Hf2FeGe2 (C2/m)
functional: DFT (r2SCAN)
formation energy per atom: -0.57 eV per atom

Sr8Ga16S31 (P1, no. 1)
functional: an estimate of Ce³⁺'s light (r2SCAN+U ΔSCF and a learned potential's force constants)
estimated Stokes shift of the Ce³⁺ emission: 0.31 eV
estimated bandwidth of each component of the Ce³⁺ emission doublet at room temperature: 217 meV

Cu2BeSnS4 (I-4, no. 82)
functional: hybrid DFT (HSE06)
computed band gap: 1.77 eV

La3AuCl3 (I4132)
functional: r2SCAN+rVV10
formation energy per atom: -1.85 eV per atom

ReGa2 (Fddd, no. 70)
functional: DFT (r2SCAN)
theoretical density: 12.44 g/cc
decomposition energy ΔEd (compound minus competing phases): 108 meV/atom
energy of cohesion: 4.37 eV per atom
density of states at the Fermi energy: 0.60 per eV per atom

CeB4 (P4/mbm), (201) surface
functional: DFT-PBEsol
surface energy γ: 2.39 J m⁻²

CaZn7O8 (P3m1), (11-20) surface
functional: DFT (r2SCAN)
surface energy γ: 0.93 J m⁻²

NaCl-type indium monoantimonide (210) surface
functional: r2SCAN+rVV10
surface energy γ: 0.56 J m⁻²

antiperovskite La3AlN (Pm-3m)
functional: DFT (r2SCAN)
minimum site-exchange energy of two unlike atoms: 3.75 eV

V2InN (10-12) surface (P6_3/mmc, no. 194)
functional: DFT-PBEsol
WF: 3.87 eV

Bi3Te2S (P-3m1, no. 164), Pd_i
functional: the study of a defect (r2SCAN+rVV10, against HSE06's band edges)
E_form (mid-gap Fermi level, growth conditions favoring the defect): 0.88 eV
ΔEf of the interstitial (EF at mid-gap, μ of the pure element): 0.22 eV

Be15PbGe16P32 (P-4)
functional: hybrid DFT (HSE06)
mean atomic volume: 17.8 Å3/atom

VIr2Al8 (010) surface (Immm, no. 71)
functional: DFT (r2SCAN)
surface energy γ: 1.78 J m⁻²

Nb3WSe8 (Cm, no. 8)
functional: r2SCAN+rVV10
energy of exfoliation: 23.6 meV/Å²

FeCr8Mo7F48 (R-3, no. 148)
functional: DFT (r2SCAN)
mean atomic volume: 12.7 Å3/atom

Cu2HgSnSe2S2 (C2, no. 5)
functional: r2SCAN+rVV10
shear modulus μ: 22 GPa
elastic modulus (E): 60 GPa

TlBiO3 (R3c, no. 161)
functional: hybrid DFT (HSE06)
computed band gap: 2.71 eV

iron monoaluminide (101) surface (P4/mmm, no. 123)
functional: RPBE
remark: on (101), next to Fe
RPBE dissociative adsorption energy of H2 (adjacent fragments): -0.75 eV

Ti3V2Ge3 (11-22) surface (P6_3/mcm, no. 193)
functional: DFT (r2SCAN)
surface energy γ: 2.04 J m⁻²

Ni2BiTe (P-6m2, no. 187)
functional: r2SCAN+rVV10
formation energy per atom: -0.09 eV per atom

WC-type chromium monocarbide (21-31) surface, spin polarisation off
functional: DFT (r2SCAN)
surface energy γ: 3.51 J m⁻²

AgZn2AlO4 (I-42m, no. 121)
functional: DFT (r2SCAN)
K0: 140 GPa

Ru4ZnP2 (P4/mmm, no. 123)
functional: DFT (r2SCAN)
shear modulus μ: 80 GPa
elastic modulus (E): 216 GPa

PrCuO2 (R-3m, no. 166)
functional: DFT (r2SCAN)
theoretical density: 5.55 g/cc
decomposition energy ΔEd (compound minus competing phases): 35 meV/atom

Ti3S (021) surface (Cmcm, no. 63)
functional: DFT (r2SCAN)
WF: 3.84 eV

TaFe2B2 (I4/mmm, no. 139)
functional: r2SCAN+rVV10
shear modulus μ: 159 GPa
elastic modulus (E): 399 GPa

Zr3Ta2C5 (R-3m, no. 166)
functional: DFT-PBEsol
shear modulus μ: 203 GPa
elastic modulus (E): 490 GPa

SrMn2F6 (301) surface (Pnma, no. 62)
functional: r2SCAN+U
surface energy γ: 0.56 J m⁻²

Ba3Ru2O7 (I4/mmm, no. 139)
functional: a learned potential, on slabs that it relaxed and DFT didn't
average surface energy of the equilibrium crystal shape from slabs relaxed with a machine-learned potential rather than DFT: 0.90 J m⁻²
percentage area of the dominant form in the equilibrium habit, from slabs optimised with a machine-learned interatomic potential and not DFT: 51 %
flatness of the Wulff polyhedron based on surface slabs relaxed only with a machine-learned force field: 1.94
equilibrium crystal shape (ECS) elongation from MLFF-relaxed slabs without DFT relaxation: 1
sphericity of the equilibrium crystal shape from slabs relaxed with a machine-learning potential rather than DFT: 0.82

Ag2CdSiS4 (Pmn21)
functional: QSGW
minimum direct band gap (QSGW): 2.99 eV
observed: band gap = 2.56 eV (powder, diffuse reflectance)

TlPO4 (Cmcm)
functional: hybrid DFT (HSE06)
computed Eg^dir: 2.98 eV

MgZr3N4 (Pm-3m, no. 221)
functional: DFT (r2SCAN)
formation energy per atom: -1.81 eV per atom